Crystal  Symmetry  System  Functional  Remark  Result  measured
CsHI2  I4/mcm  -0.5% uniaxial strain along [100]  HSE06  -  lattice constant c 9.949 Å; density 3.655 g/cm³; mean distance to the nearest neighbour 2.435 Å; shortest distance from I to its first shell of neighbours 1.908 Å; longest distance from I to its first shell of neighbours 1.908 Å; mean transverse strain 0.179 %  -
Ti$_2$Te$_3$  R$\bar{3}$  +3% isotropic strain within the (10$\bar{1}$0) plane  r2SCAN  -  lattice constant c 19.58 Å; density 6.018 g/cm³; mean distance to the nearest neighbour 2.781 Å; shortest distance from Ti to its first shell of neighbours 2.770 Å; longest distance from Ti to its first shell of neighbours 3.127 Å; strain normal to the (10-10) plane -1.791 %  -
Cs2TeO2F4  I4/mmm  at 1 GPa  HSE06  -  lattice constant c 9.926 Å; density 4.369 g/cm³  -
ordered Sn$_{0.5}$Ge$_{0.5}$Se$_{0.5}$Te$_{0.5}$  R3m  -2% isotropic strain within the (10$\bar{1}$0) plane  HSE06  -  lattice constant c 21.33 Å; density 6.123 g/cm³; mean distance to the nearest neighbour 2.810 Å; shortest distance from Te to its first shell of neighbours 2.814 Å; longest distance from Te to its first shell of neighbours 2.874 Å; strain normal to the (10-10) plane 1.448 %  -
Ta$_4$Pt$_5$Pd  P4/mmm  uniaxially strained by +3% along [100]  r2SCAN  -  lattice constant c 19.99 Å; density 18.55 g/cm³; mean distance to the nearest neighbour 2.784 Å; shortest distance from Pd to its first shell of neighbours 2.794 Å; longest distance from Pd to its first shell of neighbours 2.894 Å; mean transverse strain -0.861 %  -
K$_3$AsP$_2$  C2/c  uniaxially strained by +0.8% along [100]  PBEsol  doubtful  lattice constant c 8.761 Å; longest distance from K to its first shell of neighbours 3.645 Å  -
Hf$_3$S$_5$Te  P3m1  -  r²SCAN+D3(BJ)  doubtful  lattice constant c 18.14 Å  -
SrAg4  I4/mmm  +1.6% biaxial strain in the (100) plane  r2SCAN  -  lattice constant c 12.30 Å; density 7.408 g/cm³; mean distance to the nearest neighbour 2.860 Å; shortest distance from Sr to its first shell of neighbours 3.360 Å; longest distance from Sr to its first shell of neighbours 3.843 Å; strain normal to the (100) plane -3.059 %  -
Pd$_4$In$_3$  R$\bar{3}$  uniaxially strained by +1.5% along [1$\bar{1}$00]  r2SCAN  -  lattice constant c 5.604 Å; density 10.63 g/cm³; mean distance to the nearest neighbour 2.740 Å; shortest distance from Pd to its first shell of neighbours 2.726 Å; longest distance from Pd to its first shell of neighbours 3.608 Å; mean transverse strain -0.596 %  -
Na$_2$TlCl$_5$  I4mm  -  HSE06  doubtful: two programs disagree under PBEsol  lattice constant c 12.03 Å; mean distance from the Na site to its 10 nearest neighbours 3.834 Å  -
PdPt$_2$Sb$_2$  R$\bar{3}$m  uniaxially strained by +1% along [11$\bar{2}$0]  r2SCAN  -  lattice constant c 21.26 Å; density 12.31 g/cm³; mean distance to the nearest neighbour 2.654 Å; shortest distance from Sb to its first shell of neighbours 2.621 Å; longest distance from Sb to its first shell of neighbours 2.818 Å; mean transverse strain -0.417 %  -
Sc$_3$FeGa$_3$Ge$_2$  P$\bar{6}$2m  +1% isotropic strain within the (10$\bar{1}$0) plane  r2SCAN  -  lattice constant c 3.999 Å; density 5.887 g/cm³; mean distance to the nearest neighbour 2.587 Å; shortest distance from Ga to its first shell of neighbours 2.521 Å; longest distance from Ga to its first shell of neighbours 2.677 Å; strain normal to the (10-10) plane -0.672 %  -
SnSb$_2$Te$_4$  R$\bar{3}$m  uniaxially strained by -1.5% along [1$\bar{1}$00]  r²SCAN+rVV10  -  lattice constant c 42.35 Å; density 6.367 g/cm³; mean distance to the nearest neighbour 3.048 Å; shortest distance from Sb to its first shell of neighbours 2.990 Å; longest distance from Sb to its first shell of neighbours 3.186 Å; mean transverse strain 0.514 %  unstrained SnSb2Te4 (trigonal layered R-3m): a = 4.304, c = 41.739 Å (300 K, hexagonal setting, powder X-ray diffraction); unstrained SnSb2Te4 (trigonal, R-3m): density 6.493 g/cm³ (calculated from lattice parameters)
Hf$_3$IrPdIn$_3$  P$\bar{6}$  -2% isotropic strain within the (11$\bar{2}$0) plane  r2SCAN  -  lattice constant c 3.247 Å; density 12.57 g/cm³; mean distance to the nearest neighbour 2.784 Å; shortest distance from Ir to its first shell of neighbours 2.699 Å; longest distance from Ir to its first shell of neighbours 3.247 Å; strain normal to the (11-20) plane 1.990 %  -
ordered In$_{0.75}$Ga$_{0.25}$Te$_{0.25}$Se$_{0.75}$  R3m  uniaxially strained by -2.4% along [11$\bar{2}$0]  HSE06+D3  -  lattice constant c 52.12 Å; density 5.376 g/cm³; mean distance to the nearest neighbour 2.639 Å; shortest distance from Se to its first shell of neighbours 2.525 Å; longest distance from Se to its first shell of neighbours 2.643 Å; mean transverse strain 0.933 %  -
VMn$_2$Ge  P4/mmm  -2.4% isotropic strain within the (100) plane  PBEsol  -  lattice constant c 2.875 Å; density 8.609 g/cm³; mean distance to the nearest neighbour 2.410 Å; shortest distance from Ge to its first shell of neighbours 2.410 Å; longest distance from Ge to its first shell of neighbours 2.482 Å; strain normal to the (100) plane 2.095 %  -
TaNb6Co6  R-3m  -1.5% biaxial strain in the (10-10) plane  r2SCAN  -  lattice constant c 25.44 Å; density 10.09 g/cm³; mean distance to the nearest neighbour 2.499 Å; shortest distance from Ta to its first shell of neighbours 2.473 Å; longest distance from Ta to its first shell of neighbours 2.480 Å; strain normal to the (10-10) plane 1.113 %  -
Ti$_2$AlC MAX phase  P6$_3$/mmc  +4.5% isotropic strain within the (10$\bar{1}$0) plane  r2SCAN  -  lattice constant c 14.33 Å; density 3.753 g/cm³; mean distance to the nearest neighbour 2.320 Å; shortest distance from C to its first shell of neighbours 2.091 Å; longest distance from C to its first shell of neighbours 2.152 Å; strain normal to the (10-10) plane -1.523 %  unstrained Ti2AlC (211 MAX phase, P63/mmc): density 4.1 g/cm³; unstrained Ti2AlC (P63/mmc): a = 3.063, c = 13.645 Å (powder, X-ray diffraction)
VTaSiC$_3$  P3m1  uniaxially strained by +1% along [1$\bar{1}$00]  r2SCAN  -  lattice constant c 8.133 Å; density 6.804 g/cm³; mean distance to the nearest neighbour 1.946 Å; shortest distance from Si to its first shell of neighbours 1.916 Å; longest distance from Si to its first shell of neighbours 1.941 Å; mean transverse strain -0.235 %  -
scheelite SrWO4  I41/a  -3% uniaxial strain along [110]  HSE06  -  lattice constant c 12.10 Å; density 6.310 g/cm³; mean distance to the nearest neighbour 1.912 Å; shortest distance from O to its first shell of neighbours 1.780 Å; longest distance from O to its first shell of neighbours 1.787 Å; mean transverse strain 0.906 %  unstrained SrWO4 (scheelite type, I41/a): a = 5.4, c = 11.91 Å; unstrained SrWO4 (tetragonal, I41/a): density 6.372 g/cm³ (X-ray)
Sc2CoAl4Ge2  I4/mmm  -2.4% biaxial strain in the (100) plane  r2SCAN  -  lattice constant c 18.32 Å; density 4.583 g/cm³; mean distance to the nearest neighbour 2.500 Å; shortest distance from Ge to its first shell of neighbours 2.680 Å; longest distance from Ge to its first shell of neighbours 2.834 Å; strain normal to the (100) plane 1.143 %  -
PtTe2  P-3m1  +2% biaxial strain in the (0001) plane  r2SCAN  doubtful  lattice constant c 5.302 Å  unstrained PtTe2 (CdI2 type (C6), P-3m1): a = 4.02, c = 5.21 Å
Co$_2$AuSn  P4/mmm  -1% isotropic strain within the (100) plane  PBEsol  -  lattice constant c 3.485 Å; density 12.97 g/cm³; mean distance to the nearest neighbour 2.635 Å; shortest distance from Au to its first shell of neighbours 2.635 Å; longest distance from Au to its first shell of neighbours 2.822 Å; strain normal to the (100) plane 0.916 %  -
Pt5SSe8Te  P3m1  +1% biaxial strain in the (0001) plane  r²SCAN+D3(BJ)  doubtful  lattice constant c 25.41 Å  -